DFT results

With revPBE, we obtain for chalcopyrite cadmium tin diarsenide (I4̄2d) a volume of 30.7 Å³ per atom.
Calculations on tungsten hemicarbide (P3̄1m) with GGA-PBEsol yield a volume of 12.4 Å³ per atom.
With PET-MAD-S 1.6 (machine-learned potential), we obtain for Ta₄Nb₄As₃P₅ (Pm) (uniaxially strained by -0.8% along [100]) a volume of 16.4 Å³ per atom.
Calculations on MgCdTe₂ (R3m) ((0001) biaxial strain, ε = -2%) with PET-OMat-S (machine-learned potential) yield a volume of 34.6 Å³ per atom.
With GGA-PBE, we obtain for LiBe2SiGe (P4/nmm) a volume of 14.3 Å³ per atom.
Calculations on Sc₃InN₄ (C2/m) with SevenNet-l3i5 (machine-learned potential) yield a volume of 11.9 Å³ per atom.
With PET-OMat-S (machine-learned potential), we obtain for AgCuNiSn (Pmm2) a volume of 15.5 Å³ per atom.
Calculations on Cd₅PbS₆ (Cm) with PET-OMat-S (machine-learned potential) yield a volume of 27.7 Å³ per atom.
With GGA-PBEsol, we obtain for TaNbN (P4/nmm) a volume of 12.9 Å³ per atom.
With rev-vdW-DF2, we obtain for SnGe3Te4 (Pm) a volume of 29.1 Å³ per atom.
With GGA-PBEsol, we obtain for ZrTiCo2P2 (P-4m2) a volume of 14.0 Å³ per atom.
Calculations on Ti₂V₂Pt₄Al₇ (I4/mmm) with GGA-PBE yield a volume of 16.0 Å³ per atom.
With GGA-PBE, we obtain for Er4Ni2B5 (Pmm2) a volume of 15.6 Å³ per atom.
Calculations on zinc-blende SiGe with optB86b-vdW yield a volume of 21.9 Å³ per atom.
Calculations on AgLaO2 (R-3m) with DFT-LDA yield a volume of 14.5 Å³ per atom.
With GGA-PBE, we obtain for HfAl (P6̄m2) (uniaxially strained by -1% along [11̄00]) a volume of 19.6 Å³ per atom.
With GGA-PBEsol, we obtain for TiV2 (Fd-3m) a volume of 14.5 Å³ per atom.
Calculations on KAuH₂O₂ (Pm) with GGA-PBEsol yield a volume of 12.8 Å³ per atom.
With PBE+D3(BJ), we obtain for AlIn3N4 (Pmm2) a volume of 14.2 Å³ per atom.
Calculations on Ce₂RuInO₆ (P4/mmm) with SevenNet-0 (machine-learned potential) yield a volume of 13.4 Å³ per atom.
Calculations on MgIn (R-3m) with GGA-PBEsol yield a volume of 22.8 Å³ per atom. As measured, MgIn (P4/mmm) has a volume of 23.03 Å³/atom (diffraction).
Calculations on ZrO2 (Pca21) with PET-OMat-S (machine-learned potential) yield a volume of 11.6 Å³ per atom. Measurements on it find a volume of 11.28 Å³/atom (diffraction).
Calculations on SnSi4Ge5 (I-4) (+1.6% uniaxial strain along [001]) with r2SCAN meta-GGA yield a volume of 22.7 Å³ per atom.
Calculations on AlBAs₂ (P6̄m2) with PBE+D3(BJ) yield a volume of 21.0 Å³ per atom.
Calculations on Nb3WO8 (P2/m) with PET-MAD-S 1.6 (machine-learned potential) yield a volume of 11.6 Å³ per atom.
Calculations on hafnium germanate (Cmmm) with rSCAN yield a volume of 10.9 Å³ per atom. Measurements on HfGeO4 (I41/a) find a volume of 10.34 Å³/atom (diffraction).
Calculations on germanium(IV) oxide (I4₁/amd) with DFT-LDA yield a volume of 10.3 Å³ per atom. As measured, GeO2 (P42/mnm) has a volume of 9.21 Å³/atom (diffraction).
Calculations on TaNb₂P₃ (Cm) with PET-MAD-S 1.6 (machine-learned potential) yield a volume of 15.9 Å³ per atom.
Calculations on InSc₂N₃ (Cmcm) with PET-MAD-S 1.6 (machine-learned potential) yield a volume of 13.8 Å³ per atom.
With GGA-PBEsol, we obtain for BaNbPO₂ (P4/mmm) a volume of 16.9 Å³ per atom.
With SevenNet-0 (machine-learned potential), we obtain for CuBiTe₂ (R3̄m) a volume of 27.1 Å³ per atom.
With GGA-PBE, we obtain for Hg₂SSe (P6₃mc) a volume of 28.9 Å³ per atom.